At the HSE06 level, SbSiTe3 [P-31m] shows a calculated minimum direct energy gap of 1.30 eV, a calculated density of 5.09 g/cc and an energy above the lowest-energy combination of other phases of -11 meV/atom. In experiments on SbSiTe3 (R-3), the band gap is 0.6 eV (powder, optical absorption edge).

According to HSE06, La2NbO5 [Pnma] has a calculated minimum direct energy gap of 1.76 eV, a calculated E$_{gap}$ with SO coupling of 1.47 eV, a calculated density of 5.79 g/cc and an energy above the lowest-energy combination of other phases of 74 meV/atom.

At the HSEsol level, trigonal Ba$_{6}$PtTi$_{5}$O$_{18}$ [P3m1, No. 156] shows a calculated minimum direct energy gap of 3.65 eV, a calculated E$_{gap}$ with SO coupling of 3.29 eV, a calculated density of 6.66 g/cc and an energy above the lowest-energy combination of other phases of -4 meV/atom.

At the HSE06 level, Bi2GeO5 [Cmc21] shows a calculated minimum direct energy gap of 3.86 eV. Experiment gives Bi2GeO5 (orthorhombic, Cmc21) an optical gap of 3.35 eV (powder, nanostructure, from absorption edge near 370 nm, nanosheet microflowers, UV-vis diffuse reflectance).